First-principles data

Formula; Symmetry; System; lab value; Method; Remark; Result
Ni2Ti3Zr2; C2/m, No. 12; -; -; PBEsol; -; "average DOS within approximately ±0.2 eV of the Fermi level 1.211 states/eV per atom; G_VRH 35.22 GPa; VRH-averaged elastic modulus E 97.12 GPa; VRH Poisson's ratio 0.379; v_L (polycrystal) 5.325 km s⁻¹; transverse sound velocity v_t of the polycrystalline aggregate 2.353 km s⁻¹"
Cu4CaSi3; P4/mmm, No. 123; point defect Sb_Si (5-fold site), 1 in 12; -; r2SCAN+SOC; doubtful: it includes the strain energy of another functional's geometry; substitutional energy 0.01 eV
In4Rb4Po3Te; Cm, No. 8; -; -; PBEsol; -; ΔE_f -0.55 eV per atom
Pd6ZrSc; P4/mmm, No. 123; -; -; r2SCAN+rVV10; doubtful; average DOS within approximately ±0.4 eV of the Fermi level 0.300 states/eV per atom
V4SbSe8 (0 0 1) surface; F-43m, No. 216; 5.1 Å film; -; r2SCAN; -; net spin moment 0.59 Bohr magnetons per atom
PtAgCu2; I4/mmm; (100) surface, 6.0 Å film; -; PBEsol; -; work function φ 5.01 eV
Sb6S4Te5; Cm, No. 8; two-dimensional crystal, 1 layer; -; HSE06+D3(BJ); -; "theoretical minimum direct band gap 1.250 eV; hole effective mass (harmonic mean over directions) 0.452 m₀"
ordered FeGa0.2Al0.8 (1 1 0) surface; P4/mmm, No. 123; 8.1 Å film; -; MACE-MPA-0 (machine-learned potential); -; surface energy σ 1.58 J/m²
Cu2I3 (0 1 0) surface; Cc, No. 9; 12.3 Å film; -; HSE06; -; average DOS within approximately ±0.2 eV of the Fermi level 0.693 states/eV per atom
ZnCo2Ge (1 1 0) surface; P4/mmm, No. 123; 8.0 Å film; -; HSE06; -; theoretical VBM–CBM gap 0.00 eV
ordered Rb0.5K0.5Cl (1 1 0) surface; Fm-3m, No. 225; 10.8 Å film; -; OFR2; -; electron affinity χ 0.97 eV
SnPdLu; P31m, No. 157; point defect v_Pd (q = 0) (next to 3 Lu and 6 Sn), 27-atom cell, from the pure elements; -; HSE06; doubtful: it includes the strain energy of another functional's geometry; E_f 2.36 eV
Zn2Ag2La; -; (100)-oriented film, about 8 Å thick (on the ordered crystal's own axes), with Au for the outermost Ag; -; HISS; -; theoretical VBM–CBM gap 0.00 eV
Ni3Co3Cr2; Fmmm, No. 69; -; -; vdW-DF-cx; doubtful; "average DOS within approximately ±0.4 eV of the Fermi level 1.225 states/eV per atom; electron spin polarization in an energy window around E_F 59.31 %; largest atomic spin magnetic moment 1.611 μB"
Mg2SiO4; Fd-3m; Cu substituting for Si, 1 in 8; -; mBEEF; -; "total magnetic moment per cell 3 μB; largest atomic spin magnetic moment 1.069 μB"
Cr2Mn3Ta; Cmmm, No. 65; -; -; PET-OMat-S (machine-learned potential); -; ΔE_f 0.00 eV per atom
Ga3VNb4 (1 0 1) surface; I4/mcm, No. 140; 8.9 Å film; -; BEEF-vdW; -; work function φ 4.20 eV
NiIr (1 0 0) surface; I4_1/amd, No. 141; 3.6 Å film; -; r2SCAN; -; average DOS within approximately ±0.2 eV of the Fermi level 1.804 states/eV per atom
YB4 (1 0 1) surface; P4/mbm, No. 127; 3.5 Å film; -; r2SCAN; -; "average nearest-neighbor distance 1.808 Å; slab thickness between the outermost nuclei 2.720 Å; shortest nearest-neighbor distance 1.550 Å"
Ga3AuNi4; P4/mmm, No. 123; point defect Ni_Ga (q = 0) (site 2 of 3), 32-atom cell; -; r2SCAN; doubtful: the result may have an error that comes from the set-up or the analysis; average outward breathing displacement of the defect's nearest neighbours -0.010 Å
alpha-FeSi2 (1 0 1) surface; -; 11.9 Å film; bulk FeSi2 (beta (orthorhombic), Cmce): band gap 0.81 eV (single crystal, 70 K, optical transmission); HSE06; -; theoretical VBM–CBM gap 0.00 eV
Rh2MnTeO8; P2/m, No. 10; point defect v_O (q = 0) (next to 1 Mn, 1 Rh and 1 Te), 24-atom cell, from the pure elements; -; r2SCAN; -; E_f 2.40 eV
Hf3ZrC2N2; C2/m; neutral Hf vacancy (next to 2 C and 4 N), 32-atom cell; -; r2SCAN+D3(BJ); -; average DOS within approximately ±0.4 eV of the Fermi level 0.161 states/eV per atom
Cr2SnTe4; I4_1/amd, No. 141; point defect Te_Cr (q = 0), 28-atom cell; -; MS0; -; theoretical energy separation between the highest filled and lowest empty states 0.000 eV